{"compound": "orthorhombic GdScCu4", "space_group": "Pmma", "system": "(1,1) superlattice", "method": "HSE06", "magnetic moment per atom [μ_B/atom]": 1.2}
{"compound": "tetragonal Mn2CoRhZn4", "space_group": "P4/mmm", "system": "(2,2) superlattice", "method": "HSEsol", "magnetic moment per atom [μ_B/atom]": 1.3}
{"compound": "trigonal NbVTe4", "space_group": "P-3m1", "system": "(1,1) superlattice", "method": "rev-vdW-DF2", "crystallographic density D_x [g/cc]": 7.066, "avg. NN distance r_NN [angstrom]": 2.752, "a-axis lattice constant [angstrom]": 3.655, "cell length c [angstrom]": 13.29, "average bond length from Nb to its 6 closest atoms [angstrom]": 2.802, "average bond length from V to its 6 closest atoms [angstrom]": 2.701}
{"compound": "rhombohedral TiPt2Se6", "space_group": "R-3", "method": "rev-vdW-DF2", "V/N [Å3/atom]": 22}
{"compound": "trigonal NaCuBrI", "space_group": "P3m1", "method": "AM05", "computed energy band gap [eV]": 1.4}
{"compound": "triclinic Cs2TeSeS4", "space_group": "P1", "method": "r2SCAN", "Debye temperature from elastic constants [K]": 127.5}
{"compound": "tetragonal HfTiCo2Pd2In2", "space_group": "P4/nmm", "system": "(2,2) superlattice", "method": "PBEsol", "formation energy from the elements [eV/atom]": -0.5}
{"compound": "hexagonal InSb2", "space_group": "P6/mmm", "method": "PET-MAD-S 1.6 (machine-learned potential)", "V/N [Å3/atom]": 27}
{"compound": "Sc4Te2SeS", "space_group": "R3m", "system": "1 + 1 superlattice", "method": "PBEsol", "electronic density of states near the Fermi level (within about 0.4 eV) [states/eV per atom]": 0.396}
{"compound": "LiMgYAg", "space_group": "I-4m2", "system": "3 + 3 superlattice", "method": "PBEsol", "formation energy from the elements [eV/atom]": -0.1}
{"compound": "RhPt2Al2", "space_group": "Cmmm", "method": "LDA", "electronic density of states near the Fermi level (within about 0.4 eV) [states/eV per atom]": 0.275}
{"compound": "orthorhombic CoRuCuAl2", "space_group": "Pmn2_1", "system": "(2,2) superlattice", "method": "PET-OMat-S (machine-learned potential)", "incompressibility [GPa]": 166}
{"compound": "tetragonal MgCdAt4", "space_group": "I-4", "system": "(1,1) superlattice", "method": "PBEsol", "V/N [Å3/atom]": 43}
{"compound": "tetragonal Lu2NbVCo8", "space_group": "P-4m2", "system": "(1,1) superlattice", "method": "r2SCAN", "magnetic moment per atom [μ_B/atom]": 1.1}
{"compound": "AgAuAl2S4", "space_group": "P3m1", "system": "1 + 1 superlattice", "method": "HSE06", "crystallographic density D_x [g/cc]": 5.537, "avg. NN distance r_NN [angstrom]": 2.392, "a-axis lattice constant [angstrom]": 3.511, "cell length c [angstrom]": 13.68, "average bond length from Ag to its 4 closest atoms [angstrom]": 2.651, "average bond length from Au to its 4 closest atoms [angstrom]": 2.644}
{"compound": "Ba2Sr2AgAuO4F2", "space_group": "C2/m", "system": "4 + 4 superlattice", "method": "HLE17", "effective mass of electrons [m0]": 1.44}
{"compound": "WMoAs2Br2", "space_group": "P3m1", "method": "r²SCAN+rVV10", "V/N [Å3/atom]": 21}
{"compound": "tetragonal Zr8Co2IrPt", "space_group": "P42_12", "system": "(2,2) superlattice", "method": "r2SCAN", "V/N [Å3/atom]": 19}
{"compound": "tetragonal Ba8PbGeP2", "space_group": "P4/mmm", "system": "(1,1) superlattice", "method": "PET-OMat-S (machine-learned potential)", "G_Hill [GPa]": 7.29, "Young's modulus (Voigt–Reuss–Hill average) [GPa]": 19.73, "elastic tensor component C11 [GPa]": 31.47, "elastic tensor component C12 [GPa]": 24.50, "elastic tensor component C13 [GPa]": 10.80, "elastic tensor component C33 [GPa]": 47.23}
{"compound": "Fe2TiSi", "space_group": "Fm-3m", "method": "LDA", "computed energy band gap [eV]": 0.3, "measured": "Fe2TiSi (full Heusler L2_1, Fm-3m): band gap = 0.4 eV (film, 300 K, optical absorption)"}
{"compound": "hexagonal AgHgAl2O4", "space_group": "P-6m2", "method": "r2SCAN", "electronic density of states near the Fermi level (within about 0.4 eV) [states/eV per atom]": 0.301}
{"compound": "Ta2Te2Se3S3", "space_group": "Pm", "system": "1 + 1 superlattice", "method": "PET-MAD-S 1.6 (machine-learned potential)", "Debye temperature from elastic constants [K]": 220.9}
{"compound": "tetragonal Hf2Ga", "space_group": "I4/mcm", "method": "PBEsol", "remark": "doubtful: two programs disagree under PBEsol", "reflectance R at λ = 589 nm [%]": 39.74, "k at 589 nm": 2.016, "RI at 193 nm": 2.262}
{"compound": "cubic Rh3Sn", "space_group": "Pm-3m", "method": "PBEsol", "formation energy from the elements [eV/atom]": -0.2}
{"compound": "tetragonal HfZrSi2Se8", "space_group": "I-4", "method": "r2SCAN", "formation energy from the elements [eV/atom]": -0.8}
{"compound": "Ba2LiCuAs2", "space_group": "Amm2", "system": "2 + 2 superlattice", "method": "PBEsol", "remark": "doubtful: the gap is so narrow that the bands may be crossed or inverted", "computed energy band gap [eV]": 0.0}
{"compound": "tetragonal TiSiO4", "space_group": "I4_1md", "method": "PBEsol", "V/N [Å3/atom]": 9}
{"compound": "1T-TaSe2", "space_group": "P-3m1", "method": "r²SCAN+D3(BJ)", "V/N [Å3/atom]": 22, "measured": "TaSe2 (P63/mmc): volume = 21.58 Å³/atom (diffraction)"}
{"compound": "monoclinic MgSnN2", "space_group": "Cm", "method": "HSE06", "a-axis lattice constant [angstrom]": 11.26, "lattice parameter b [angstrom]": 3.392, "cell length c [angstrom]": 5.912, "crystallographic density D_x [g/cc]": 5.112, "avg. NN distance r_NN [angstrom]": 2.044, "angle between the a and c axes of the conventional cell [degrees]": 100.1}
{"compound": "tetragonal PtZn3", "space_group": "I4/mmm", "method": "optB88-vdW", "electronic density of states near the Fermi level (within about 0.4 eV) [states/eV per atom]": 0.237}
{"compound": "monoclinic Hg3S2Se", "space_group": "Cc", "method": "r2SCAN", "a-axis lattice constant [angstrom]": 7.373, "lattice parameter b [angstrom]": 12.78, "cell length c [angstrom]": 7.369, "crystallographic density D_x [g/cc]": 7.553, "avg. NN distance r_NN [angstrom]": 2.586, "angle between the a and c axes of the conventional cell [degrees]": 109.4}
{"compound": "tetragonal TaVIr2", "space_group": "P4/mmm", "system": "(3,3) superlattice", "method": "PET-OMat-S (machine-learned potential)", "formation energy from the elements [eV/atom]": -0.5}